Computed values

r2SCAN run on Ca₂LaH₇ in #156 finished: volume = 12.5 Å³ per atom
r2SCAN+rVV10 run on cesium dibromochloride in #31 finished: change of the mean refractive index with pressure = 63.22 10⁻³ per GPa, largest acousto-optic figure of merit for longitudinal sound = 189.6 10⁻¹⁵ s³/kg, largest Brillouin figure n⁷p²/ρv = 1908.9 10⁻⁹ m² s/kg
r2SCAN+rVV10 run on CsRbPd₂Te₄ in #13 finished: density = 5.57 g/cm³, energy above competing phases = 43 meV/atom, cohesive energy = 3.27 eV/atom
r2SCAN+rVV10 run on CsSiTe₃ in #9 finished: density = 4.74 g/cm³, energy above competing phases = -19 meV/atom, cohesive energy = 3.20 eV/atom [experimental value: CsSiTe3 (monoclinic): density 4.74 g/cm³ (calculated from X-ray cell)]
r2SCAN+rVV10 run on KPH₂Se₂ in #15 finished: density = 2.54 g/cm³, energy above competing phases = 6 meV/atom, cohesive energy = 2.92 eV/atom
r2SCAN+rVV10 run on bismuth trifluoride in #194 finished: formation energy = -2.64 eV per atom [experimental value: BiF3 (cubic, Fm-3m): formation enthalpy -904 kJ/mol]
r2SCAN, averaged at 300 K run on rubidium zirconate in #12 finished: mean hole mass = 2.02 mₑ
r2SCAN run on BaMg₂Sb₂ in #164 finished: volume = 32.6 Å³ per atom [experimental value: volume 31.92 Å³/atom (diffraction)]